Simulation summary

Measurements on unstrained WO3 (P4/nmm) find a volume of 13.83 Å³/atom (diffraction). r2SCAN gives tungstic oxide (WO$_{3}$) (P4/nmm) (-1.2% biaxial strain parallel to (100)) a volume per atom of 13.7 Å^3/atom.
PET-OMat-S (machine-learned potential) gives AuLaSrSTe$_{2}$ (Cmcm) a volume per atom of 29.5 Å^3/atom.
r2SCAN predicts that lithium nickel bromide (LiNiBr$_{4}$) (I$\bar{4}$) (remark: not the ground state) has a volume per atom of 30.5 Å^3/atom.
BLYP gives magnesium dioxide (MgO$_{2}$) (Pa$\bar{3}$) a volume per atom of 9.9 Å^3/atom.
LDA predicts that barium hafnium arsenide (BaHf$_{2}$As$_{2}$) (I4/mmm) has a volume per atom of 24.2 Å^3/atom.
rVV10 predicts that BaGa2H6 (R3m) has a volume per atom of 16.0 Å^3/atom.
Experiment gives C2HgN2 (I-42d) at ambient pressure a volume of 20.90 Å³/atom (diffraction). r2SCAN+D3(BJ) predicts that C$_{2}$HgN$_{2}$ (I$\bar{4}$2d) (at 1.5 gigapascals) has a volume per atom of 18.2 Å^3/atom.
HSE06 predicts that Au$_{2}$LiSbS$_{4}$ (I$\bar{4}$) has a volume per atom of 22.9 Å^3/atom.
PET-OMat-S (machine-learned potential) predicts that the Ni-Cu-Sn compound NiCu$_{2}$Sn$_{4}$ (C2/m) has a volume per atom of 19.4 Å^3/atom.
PET-MAD-S 1.6 (machine-learned potential) predicts that V5MoSi2 (P-4m2) has a volume per atom of 13.1 Å^3/atom.
HSE06 predicts that LaCu2BiO2S2 (P4mm) has a volume per atom of 16.5 Å^3/atom.
r2SCAN gives MgSiS$_{3}$ (R$\bar{3}$) a volume per atom of 17.8 Å^3/atom.
PBEsol predicts that tricalcium dinitride (Ca$_{3}$N$_{2}$) (P$\bar{3}$m1) (+1.2% biaxial strain parallel to (10$\bar{1}$0)) has a volume per atom of 17.0 Å^3/atom.
r2SCAN+rVV10 gives the Lu-Co-Ni compound Lu$_{2}$CoNi$_{3}$ (R$\bar{3}$m) a volume per atom of 14.4 Å^3/atom.
SevenNet-l3i5 (machine-learned potential) predicts that HgZnPb2Bi4 (I-4) (remark: doubtful: it relaxed to a cell whose proportions differ from the given one's by over 8%) has a volume per atom of 39.4 Å^3/atom.
Experiment gives GaTi3 (P63/mmc) a volume of 16.54 Å³/atom (diffraction). HSE12s gives α2-GaTi$_{3}$ a volume per atom of 16.1 Å^3/atom.